Simulation summary

* Ta$_{2}$W$_{3}$Ni (No. 5), pressurized to 8 GPa: DFT-PBEsol average volume per atom 15.3 Å³ per atom
* V$_{10}$NbW (No. 10): DFT-PBEsol average volume per atom 13.6 Å³ per atom
* Mg8S3O2SeTe2 (Pmm2): DFT-PBEsol average volume per atom 21.8 Å³ per atom
* B2 MgLa (Pm-3m): BLYP average volume per atom 32.4 Å³ per atom [measured: volume = 31.17 Å³/atom (diffraction)]
* C$_{28}$H$_{16}$N$_{2}$ (No. 15), pressurized to 4.5 GPa: rVV10 average volume per atom 8.4 Å³ per atom [measured: C28H16N2 (C2/c) at ambient pressure: volume = 10.38 Å³/atom (190 K, diffraction)]
* InGa$_{3}$N$_{4}$ (No. 160): PET-OMat-S+D3(BJ) (machine-learned potential) average volume per atom 12.5 Å³ per atom
* Ni2GaSnAl (P2/m): DFT-r2SCAN average volume per atom 14.9 Å³ per atom
* HgZn$_{2}$Te$_{3}$ (No. 8), Cm atomic arrangement: DFT-HSE06 average volume per atom 31.0 Å³ per atom
* RbAuS$_{2}$O$_{8}$ (No. 2): DFT-r2SCAN average volume per atom 14.7 Å³ per atom [measured: volume = 14.54 Å³/atom (diffraction)]
* SiGeO$_{4}$ (No. 82): DFT-r2SCAN average volume per atom 15.3 Å³ per atom
* NaNiF3 (Pm-3m): SevenNet-0 (machine-learned potential) average volume per atom 12.8 Å³ per atom [measured: NaNiF3 (Pnma): volume = 11.42 Å³/atom (293 K, diffraction)]
* Cu$_{2}$HgGeSeTe$_{3}$ (No. 8): DFT-r2SCAN average volume per atom 27.3 Å³ per atom